With r2SCAN meta-GGA, we obtain for BaGe₄Ir₄La (P4/mmm) a formation energy per atom of -0.8 eV atom⁻¹.
With r2SCAN+U, we obtain for Nb₂Ni₄O₉ (Pbcn) a volume per atom of 11 Å3/atom. As measured, it has a volume of 10.57 Å³/atom (diffraction).
Calculations on the (20-1) surface of Pd4AuB (C2/c) with r2SCAN meta-GGA (remark: on (20−1), with the saddle 0.48 eV below the gas) yield a DFT-r2SCAN reaction barrier for H₂S dissociation starting from the free molecule and clean surface of 0.00 eV.
Calculations on a neutral nitrogen vacancy (VN) in LuN₈Ti₇ (Fm3̄m) (N-rich growth conditions) with r2SCAN meta-GGA yield an energy of formation of 2.9 eV.
Calculations on GaTi₂ (213̄0) (P6₃/mmc) with r2SCAN meta-GGA yield a γ_surf of 2.1 J/m2.
Calculations on ilmenite-type CdO₃Sn with r2SCAN meta-GGA yield a ρ_calc of 7.12 g cm⁻³, a signed distance to the hull of all other phases (positive above) of 0 meV per atom and an atomization energy per atom of 4.18 eV atom⁻¹. In experiments on CdO3Sn (perovskite type, Pnma), the density is 7.615 g/cm³ (X-ray cell volume).
With r2SCAN meta-GGA, we obtain for the (010) surface of Ti8CN2 (C2/m) a WF of 3.2 eV.
Calculations on ordered Mg₀.₂₅Zn₀.₇₅Te (I4̄2m) with HSE06+D3 yield a volume per atom of 29 Å3/atom.
With r2SCAN meta-GGA, we obtain for AuCs₃Sn₄ (110) (Pmmn) an ionization potential (IP) of 2.1 eV.
With r2SCAN+rVV10, we obtain for CuSr₂Zn₂ (C2/m) a theoretical band-gap energy of 0.0 eV.
Calculations on ordered ZnSe₀.₂S₀.₈ (I4̄m2) with the study of doping limits (r2SCAN, against HSE06's band edges) yield an n-type doping limit below the conduction band minimum of 0.11 eV and a p-type doping limit above the VBM of -0.33 eV.
Calculations on HgMoO₄ (I4₁/a) with HSE06 hybrid DFT yield a theoretical band-gap energy of 3.1 eV.
Calculations on GaHo₂Rh₃ (R3̄m) with r2SCAN meta-GGA (remark: 4f moments left out) yield a total magnetic moment per atom of 0.0 μ_B/atom.
Calculations on Co₅MgO₄₂Si₁₂Sr₁₂ (P1) with r2SCAN+U yield a shear modulus of 44 GPa and a Young's modulus of 114 GPa.
Calculations on substitutional boron on the carbon site (BC) in CO₂ (P4₂/mnm) with the study of a defect (r2SCAN+rVV10, along one configuration coordinate) (remark: relaxed again to a volume 9% smaller than its try's) yield a full width at half height of the defect luminescence band at 300 K of 0.39 eV and a Huang-Rhys factor of the defect of 3.3.
With a search for surface states (r2SCAN+rVV10), we obtain for Ag₂CdSiTe₄ (I4̄) (remark: a learned potential puts a cut that couldn't be used 0.07 J/m² lower) a theoretical energy range of the band gap covered by surface states of 0.13 eV, a theoretical intrusion of filled surface bands into the bulk gap of 0.11 eV and a theoretical extent of unoccupied surface states into the band gap of 0.03 eV.